| formula | symmetry | system | functional | remark | result | experimental value |
|---|---|---|---|---|---|---|
| Bi2 Pd1 Pt1 Sr2 | Pc | - | PBEsol | without LO-TO splitting | ω_max(Γ) 178 cm⁻¹ | - |
| Al1 In3 P3 Sb1 | R3m | - | HSE06 | - | volume per atom 26.5 Å^3/atom | - |
| F3 N1 Sr3 | P2₁/m | - | PBEsol | - | elastic Debye temperature θ_D 339.4 K | - |
| Ba1 Ru2 Sn2 | I4/mmm | - | r2SCAN | - | density of electronic states g(E) within roughly 0.2 eV on either side of the Fermi level 0.372 states/eV per atom | - |
| Al1 Li1 O4 Zn2 | I-42m | - | PBEsol | - | directionally averaged hole effective mass (harmonic mean) 0.962 m_0; Voigt–Reuss–Hill shear modulus 46.49 GPa; E_VRH 123.7 GPa; c11 152.0 GPa; c12 98.35 GPa | - |
| Heusler MgNi2In | Fm-3m | - | PBEsol | - | heat of formation -0.20 eV/atom | - |
| In4 S2 Se1 Te1 | R3m | - | HSE06+D3(BJ) | - | bulk elastic modulus 34 GPa | - |
| alpha-NbPd₃ | - | (110)-plane biaxial strain: -1.5% | PBEsol | - | density of electronic states g(E) within roughly 0.2 eV on either side of the Fermi level 0.462 states/eV per atom; average Fermi velocity 4.600 10⁵ m/s; strain energy per atom 8.989 meV per atom; mean in-plane normal stress in the tension-positive convention -6.483 GPa | - |
| TiZn2Ge | C2/m | - | PBEsol | - | volume per atom 14.4 Å^3/atom | - |
| Be4 Cs1 P3 | P4/mmm | - | PBEsol | - | calculated direct band gap 0.751 eV | - |
| PbSnSe2 | P4/mmm | - | SevenNet-l3i5 (machine-learned potential) | without LO-TO splitting | ω_max(Γ) 93 cm⁻¹ | - |
| La7In | Fm-3m | +3% uniaxial strain along [110] | PET-MAD-S 1.6 (machine-learned potential) | doubtful: this method may have relaxed the cell to another structure than the given one | strain energy per atom -4.332 meV per atom; σ_uniaxial (tensile > 0) -0.208 GPa | - |
| K2Ca2IBr5 | Amm2 | - | SCAN | doubtful: it includes the strain energy of another functional's geometry | heat of formation -2.24 eV/atom | - |
| InAl3N2As2 | Cm | - | MACE-MPA-0 (machine-learned potential) | doubtful: it relaxed to a cell whose proportions differ from the given one's by over 8% | bulk elastic modulus 101 GPa | - |
| Al1 Ga2 N3 | I-4m2 | under 2.5 GPa | LDA | - | calculated VBM–CBM gap 2.71 eV | Al1 Ga2 N3 (alloy, P63mc): band gap = 4.09 eV (film, photoluminescence peak) |
| Co3 Fe4 Ni1 | Im-3m | - | PBEsol | - | c44 138.6 GPa; highest spin moment of any atom 2.713 μ_B; ν (Hill average) 0.364 | - |
| Cu2 Pd1 Sn2 | P-6m2 | - | HSE12s | - | min. optical phonon freq. at Γ (imag. as negative) 37.88 cm⁻¹ | - |
| Al2O3 | Cmc21 | +3% biaxial strain in the (001) plane | HSE06 | - | calculated VBM–CBM gap 5.74 eV | unstrained Al2O3 (R-3c): band gap = 9.0 eV |
| SrTe (strontium telluride) | R3m | - | HSE06 | - | calculated direct band gap 3.153 eV | SrTe (Fm-3m): smallest direct gap = 3.6 eV (optical spectroscopy) |
| Nb1 Ni1 Pt2 | Pmmn | - | r2SCAN+rVV10 | - | density of electronic states g(E) within roughly 0.2 eV on either side of the Fermi level 0.502 states/eV per atom | - |
| At1 H2 Li3 | I4/mmm | - | HSE06 | - | calculated VBM–CBM gap 3.82 eV | - |
| Pb3Ge3Si2 | Pmm2 | - | PET-OMat-S (machine-learned potential) | - | bulk elastic modulus 42 GPa | - |
| Cu1 Hf1 In1 Pd1 | F-43m | - | HSE03 | - | density of electronic states g(E) within roughly 0.2 eV on either side of the Fermi level 0.307 states/eV per atom; average Fermi velocity 5.982 10⁵ m/s; Voigt–Reuss–Hill shear modulus 45.72 GPa; E_VRH 123.7 GPa; c11 166.1 GPa; c12 126.6 GPa | - |
| dolomite-type BaB₂SnO₆ | - | - | mBJ | - | calculated direct band gap 5.780 eV | - |
| As4 Cd2 Si1 Sn1 | I-42m | under uniaxial strain of +1.2% in the [100] direction | LDA | - | density of electronic states g(E) within roughly 0.2 eV on either side of the Fermi level 0.098 states/eV per atom; strain energy per atom 0.559 meV per atom; σ_uniaxial (tensile > 0) 0.580 GPa | - |
| Ti3Pt | Pm-3n | +2% biaxial strain in the (111) plane | HSE06 | - | volume per atom 16.0 Å^3/atom | unstrained Ti3Pt (Pm-3n): volume = 15.91 Å³/atom (diffraction) |
| As2 K1 Pt2 | I4/mmm | - | PET-OMat-S (machine-learned potential) | without LO-TO splitting | ω_max(Γ) 185 cm⁻¹ | - |
| Fe1 Mg1 Pt2 | P4/mmm | (001)-plane biaxial strain: +1% | PBEsol | - | min. optical phonon freq. at Γ (imag. as negative) 83.49 cm⁻¹ | - |
| In3 Ru1 | P4₂/mnm | (110)-plane biaxial strain: +1% | r2SCAN | - | strain perpendicular to the (110) plane -0.658 % | - |
| Br6 Mg1 V2 | C2/m | - | r2SCAN | not the ground state | highest spin moment of any atom 2.707 μ_B | - |
| Cl4 In1 Mo1 O1 | C2 | - | r2SCAN+rVV10 | - | heat of formation -1.36 eV/atom | - |
| Ca4ZnSe5 | I-4m2 | - | PBEsol+U | - | directionally averaged hole effective mass (harmonic mean) 1.556 m_0 | - |